Simulation summary

Measurements on Ga2AlN3 (alloy, P63mc) find a band gap of 4.09 eV (film, photoluminescence peak). DFT (PBE) gives C substituting for N (CN) (site 4 of 6) in Ga2AlN3 (No. 8) (doped with 8.33% carbon) a calculated widest band gap in the vicinity of the Fermi level of 2.073 eV and a calculated occupied-unoccupied gap of 0.000 eV.
When undoped GaP0.5As0.5 (alloy, F-43m) is measured, the band gap is 2.0 eV (300 K). PBEsol+D3 gives the neutral Cu interstitial (Cu_i) in ordered GaP0.5As0.5 (No. 8) (-0.75% equibiaxial strain in (11-20) ∥ cubic {110}, supercell size: 36 atoms) a calculated widest band gap in the vicinity of the Fermi level of 0.795 eV and a calculated occupied-unoccupied gap of 0.000 eV.
PBEsol0 gives Ga2MoO6 (P42/mnm) a calculated widest band gap in the vicinity of the Fermi level of 2.637 eV and a calculated occupied-unoccupied gap of 2.637 eV.
DFT (PBE) predicts that a neutral vacant O site (VO) in Bi2O2Se (No. 139) (periodic cell with 25 atoms) has a calculated widest band gap in the vicinity of the Fermi level of 0.593 eV and a calculated occupied-unoccupied gap of 0.593 eV.
When SiO2 (amorphous, fused silica) is measured, the band gap is 8.9 eV. HSE06@PBE gives alpha-cristobalite SiO2 (No. 96) a calculated widest band gap in the vicinity of the Fermi level of 7.404 eV and a calculated occupied-unoccupied gap of 7.404 eV.
DFT (PBE) gives GeSi5 (No. 36) a calculated widest band gap in the vicinity of the Fermi level of 0.467 eV and a calculated occupied-unoccupied gap of 0.467 eV.
DFT (PBEsol) predicts that Tl substituting for Ge (TlGe) in a sheet of GeSe (doped with 25% thallium) has a calculated widest band gap in the vicinity of the Fermi level of 0.340 eV and a calculated occupied-unoccupied gap of 0.000 eV.
MS2 gives a neutral Ga vacancy in SrGa2Se4 (Cccm) (28-atom cell) a calculated widest band gap in the vicinity of the Fermi level of 1.598 eV and a calculated occupied-unoccupied gap of 0.000 eV.